[PBEsol] L12 ThRh₃, neutral native thorium interstitial (Thᵢ), 32-atom host supercell: density of states within about 0.4 eV of the Fermi energy = 0.945 states/eV per atom
[PET-OMat-S+D3(BJ) (machine-learned potential)] Al₄Sb₂AsP [#111]: G_VRH = 34.24 GPa, VRH Young's modulus = 87.60 GPa, frequency of the highest optical mode at Γ in the computed cell = 376.4 cm⁻¹, mixing enthalpy with respect to P-43m Al₄As₃P and P-43m Al₄Sb₃P = 18.14 meV atom⁻¹
[PET-MAD-S 1.6 (machine-learned potential)] rock salt hafnium carbide, (110) facet, 14.5 Å thin film: γ_surf = 3.8 J/m²; vs experiment: HfC (phase not stated): mean surface energy 2.13 J/m² (1723 K, multiphase equilibrium)
[PBEsol] FeNiB₂, thin (010)-oriented layer, ca. 9 Å thick, in the ordered crystal's own setting, outermost Fe sites occupied by Pd: work function φ = 5.2 eV
[Stillinger-Weber (force field)] HgZnSe₂ [#156]: G_VRH = 22.50 GPa, VRH Young's modulus = 59.87 GPa, C11 = 100.4 GPa, C12 = 47.18 GPa, C13 = 38.57 GPa, C33 = 84.47 GPa
[PBE] LaCuSi [P63/mmc]: density of states within about 0.4 eV of the Fermi energy = 0.587 states/eV per atom
[PBEsol] β-cobalt: volume per atom = 10 Å³ per atom; vs experiment: volume 11.13 Å³/atom (diffraction)
[PBEsol] In₂GaSbAs₂ [#156], (11-20) facet, 6.5 Å thin film: E_vac − E_VBM = 4.8 eV
[GFN1-xTB (tight binding)] ZrGeSi4N8 [Pm]: bulk elastic modulus = 126 GPa
[r2SCAN+D3(BJ)-ATM] InGaN₂ [#8], (010) facet, 8.4 Å thin film: calculated band gap Eg = 1.1 eV; vs experiment: In0.5Ga0.5N (alloy, wurtzite, P63mc): band gap 1.75 eV (film, 295 K, optical absorption)
[PBEsol] PdPt₃Ge₂Si₂ [#6]: ΔHf = -0.6 eV per atom
[PBE+D3(BJ)] ZrTiS2Se2 [Pm], sheet, 1 layer: ΔHf = -1.3 eV per atom
[PBEsol] CuAuSn, thin (001)-oriented layer, t_film ≈ 13 Å, surface ∥ parent {001}_tet, In replacing the outermost Sn (remark: doubtful): density of states within about 0.2 eV of the Fermi energy = 0.398 states/eV per atom
[MACE-MPA-0 (machine-learned potential)] AgCrS₂ (silver chromium disulfide) [#160]: volume per atom = 19 Å³ per atom; vs experiment: volume 18.11 Å³/atom (diffraction)
[PBE+D3(BJ)] Fe₂SeTe [#129], atomically thin sheet, layer count 1: cleaving energy = 0.6 J/m²
[LDA] Si₂CGe [#160]: calculated band gap Eg = 0.0 eV
[LDA] ScCu3 [I4/mmm], (100) surface, 5.9 Å film: density of states within about 0.2 eV of the Fermi energy = 0.582 states/eV per atom
[HSE03] GaS (gallium(II) sulfide), atomically thin sheet: conduction band minimum below the vacuum level = 3.5 eV
[HSEsol] HfPbSi4N8 [P1] (remark: doubtful: it includes the strain energy of another functional's geometry): mixing enthalpy with respect to Cc PbSi₂N₄ and Cc HfSi₂N₄ = 31.16 meV atom⁻¹
[r²SCAN] alpha-beryllium bromide, neutral missing bromine atom (VBr), bromine-rich, 30 atoms/cell (remark: doubtful: it includes the strain energy of another functional's geometry): formation energy E_f = 3.8 eV
[LDA] GaAlSbAs [#160], (11-20) facet, 6.3 Å thin film: calculated lowest direct bandgap = 0.294 eV
[LAK] MgSn₃O₄ [#38], atomically thin sheet, layer count 1: calculated lowest direct bandgap = 2.830 eV
[HSE06@PBE] BaAg₂S₂ [#164], (11-20) facet, 8.8 Å thin film: calculated band gap Eg = 2.1 eV
[PBEsol] Al₆AsP₂Sb₃ [#8], (010) facet, 6.2 Å thin film (remark: doubtful): work function φ = 5.1 eV